Compound	Space group	System	Theory	Remark	Result	experiment
YGa2AlN4	P-42m	-	LDA	-	CBM effective mass 0.21 m₀	-
trigonal Bi1 Hg1 N1 Si1	P3m1, trigonal	-	MACE-MPA-0 (machine-learned potential)	-	bulk modulus B_0 50 GPa	-
hexagonal B1 N1	P-6m2, hexagonal	-	LDA	-	bulk modulus B_0 150 GPa	B1 N1 (cubic, F-43m): bulk modulus 370 GPa
Sc2 Se1 Te2	-	sheet	GGA-PBEsol	doubtful	valence band maximum below the vacuum level 5.3 eV	-
In3GaSe4	P3m1	+1% biaxial strain in the (11-20) plane, other dimensions held	PBE+D3(BJ)	-	strain energy E_s 0.969 meV per atom; mean biaxial stress (tension positive) 0.589 GPa	-
α-AuO2F6	-	ε_biax = +3% in the (001) plane	r2SCAN+D3(BJ)	-	lattice constant a 4.860 angstrom; b-axis lattice constant 5.111 angstrom; c-axis lattice parameter 4.943 angstrom; ρ 4.916 g/cm^3; mean NN distance 1.752 angstrom; minimum first-shell distance around F 1.918 angstrom	AuO2F6 (P-1): a = 4.933, b = 4.973, c = 5.006 Å (diffraction, on the paper's own axes)
monoclinic Bi2 Sb2 Se3 Te3	Cm, monoclinic	-	r2SCAN+D4	-	CBM effective mass 0.15 m₀	-
TiO2(B)	C2/m, monoclinic	uniaxial strain ε = -0.75% along [010]	GGA-PBEsol	-	strain energy E_s 0.599 meV per atom; applied uniaxial stress (σ > 0 for tension) -1.849 GPa	-
monoclinic Ba1 Sb2	P21/m, monoclinic	+3% (001) biaxial strain, out-of-plane dimension fixed	SCAN	-	near-Fermi-level density of states (DOS, window half-width ≈ 0.2 eV) 0.159 states/eV per atom	-
monoclinic S4 Se2 Sn3	C2/m, monoclinic	C2/m-type order, 50% pairs of dissimilar atoms	mBJ	-	computed E_g 1.6 eV	-
HfMoN2	P-6	+3% uniaxial strain along [0001], other dimensions held	GGA-PBE	-	mean NN distance 2.080 angstrom; minimum first-shell distance around Mo 2.003 angstrom; largest Mo–ligand distance in the first coordination shell 2.219 angstrom	-
tetragonal Ba1 O6 Sr1 Ti2	P4/mmm, tetragonal	uniaxial strain ε = +1.5% along [001]	GGA-PBE	doubtful	hole effective mass (harmonic mean over directions) 1.181 m₀	-
trigonal In1 Te2	P-3m1, trigonal	ε_biax = -2% in the (001) plane	GGA-PBE	-	lattice strain perpendicular to the (001) planes 2.352 %	-
orthorhombic C3 N5 Nb8	Amm2, orthorhombic	uniaxial strain ε = +1.5% along [010]	MACE-MPA-0 (machine-learned potential)	-	strain energy E_s 3.856 meV per atom; applied uniaxial stress (σ > 0 for tension) 7.392 GPa	-
orthorhombic O6 Pb2 Sn1 Ti1	Pmm2, orthorhombic	ε_biax = -0.5% in the (001) plane	B3LYP	-	computed E_g (direct) 3.462 eV	-
orthorhombic Ge1 Ni1 Pd1 Si1	Pmn21, orthorhombic	-	GGA-PBE	-	enthalpy of formation -0.4 eV per atom	-